Computed values

- GaBNP [P3m1], at p = 4 GPa: r²SCANh calculated minimum direct energy gap 1.442 eV
- Cs2AgBr [P4/mmm]: evGW0@r²SCAN calculated minimum direct energy gap 3.103 eV
- Si2GeSn [P3m1]: hybrid DFT (HSE06) (remark: doubtful) calculated minimum direct energy gap 0.306 eV
- AgPS [Pnma], at p = 1.5 GPa: HISS calculated minimum direct energy gap 1.448 eV
- GaAl$_2$N$_3$ [Imm2], at p = 9 GPa: hybrid DFT (HSE06) calculated minimum direct energy gap 4.673 eV [expt.: GaAl2N3 (alloy, P63mc): band gap 4.87 eV (film, optical transmittance and reflectance)]
- ordered Mg$_{0.25}$Zn$_{0.75}$S$_{0.5}$Se$_{0.5}$ [R3m]: DFT (r2SCAN) calculated minimum direct energy gap 2.067 eV
- MoO$_3$ (molybdenum(VI) oxide) [P6$_3$], +2.4% biaxial (10$\bar{1}$0) strain at constant perpendicular cell length: r²SCAN+SOC calculated minimum direct energy gap 2.900 eV [expt.: MoO3 (orthorhombic alpha-MoO3, Pnma): smallest direct gap 3.2 eV (nanostructure, diffuse reflectance spectroscopy)]
- SnGeSe4 [C2/m], -1.5% biaxial strain in the (100) plane: BEEF-vdW (remark: doubtful: the gap is so narrow that the bands may be crossed or inverted) calculated minimum direct energy gap 0.286 eV